Computed values

CdHg2ZnTe4 [I-4], +0.8% biaxial strain in the (001) plane by WC (remark: doubtful: the gap is so narrow that the bands may be crossed or inverted) -> computed band gap 0.12 eV
AgCNO [R3m], lattice fixed to that of NaNCO by HSE06 hybrid DFT -> computed band gap 3.37 eV
TaMo2O8 [C2/m] by DFT (PBEsol) -> computed band gap 0.00 eV
MnFeNi₄Ga₂ intermetallic [P4/mmm], +2% [001] uniaxial strain by DFT (PBEsol) -> computed band gap 0.00 eV
In7GaTe3Se5 [P3m1], +3% biaxial strain in the (0001) plane, other dimensions held by HSE06+D3 -> computed band gap 0.39 eV
C₁₂H₁₂Te₄ [C2/m], pressure: 4.5 GPa by HSEsol -> computed band gap 0.64 eV
hcp Al, +0.8% [0001] uniaxial strain by r2SCAN meta-GGA -> computed band gap 0.00 eV [measured: unstrained Al (phase not stated): band gap = 0 eV (a metal, no gap)]
Gd₃O₃Sb [C2/m], pressure: 20 GPa by HSE06 hybrid DFT (remark: not the ground state) -> computed band gap 1.03 eV
Sn4GeTe5 [I4/mmm], +1.5% uniaxial strain along [001] by DFT (PBEsol) -> computed band gap 0.00 eV
TiNbZn4 [F-43m], -4.5% biaxial strain in the (001) plane, other dimensions held by OFR2 -> computed band gap 0.00 eV
Co₂Al₃ intermetallic [P3̄m1], +2% (112̄0) biaxial strain by rSCAN -> computed band gap 0.00 eV
Bi₂S₃ (bismuth sulfide) [P2₁/c] by TASK -> computed band gap 1.38 eV [measured: Bi2S3 (orthorhombic, Pnma): band gap = 1.3 eV]
Ge₂Hf₃SiTi₃ [P6̄2m] by PBEsol+DMFT -> computed band gap 0.00 eV
NiCu₃InBi intermetallic [P3m1] by HSE06 hybrid DFT -> computed band gap 0.00 eV
PdCu8 [I4/mmm], +2.4% uniaxial strain along [001] by PBEsol+SOC -> computed band gap 0.00 eV
CGe [P6₃/mmc], -1.2% [0001] uniaxial strain by vdW-DF2 -> computed band gap 0.55 eV
KAlSe₂ (potassium aluminum selenide) [I4̄2d], pressure: 8 GPa by HSE06 hybrid DFT -> computed band gap 3.83 eV
Pb₂SeTe [P4/nmm] by HSE06@PBE -> computed band gap 0.69 eV [measured: PbSe0.5Te0.5 (alloy, Fm-3m): band gap = 0.3 eV (300 K, optical gap)]
PdAuP₂ (palladium gold phosphide) [P3̄m1], pressure: 2 GPa by r2SCAN meta-GGA -> computed band gap 0.00 eV
SnMoS₄ (tin molybdenum sulfide), 2D sheet by HSE12s (remark: doubtful: the gap is so narrow that the bands may be crossed or inverted) -> computed band gap 0.12 eV
S₂Si [I4/mcm], lattice fixed to that of SiSe₂ by HSE06+D3 -> computed band gap 4.26 eV
Fe3Ir2Ni5 [P3m1], +3% uniaxial strain along [0001] by PBEsol+DMFT -> computed band gap 0.00 eV
Nb [Im3̄m], +1.8% shear deformation between [110] and [001] by HSE06 hybrid DFT -> computed band gap 0.00 eV [measured: unstrained Nb (Im-3m): band gap = 0 eV (a metal, no gap)]
UPdSb₂ (uranium palladium antimonide) [P4/nmm], (001) biaxial strain, ε_∥ = +3%, ε_⊥ = 0 by HSE06 hybrid DFT -> computed band gap 0.00 eV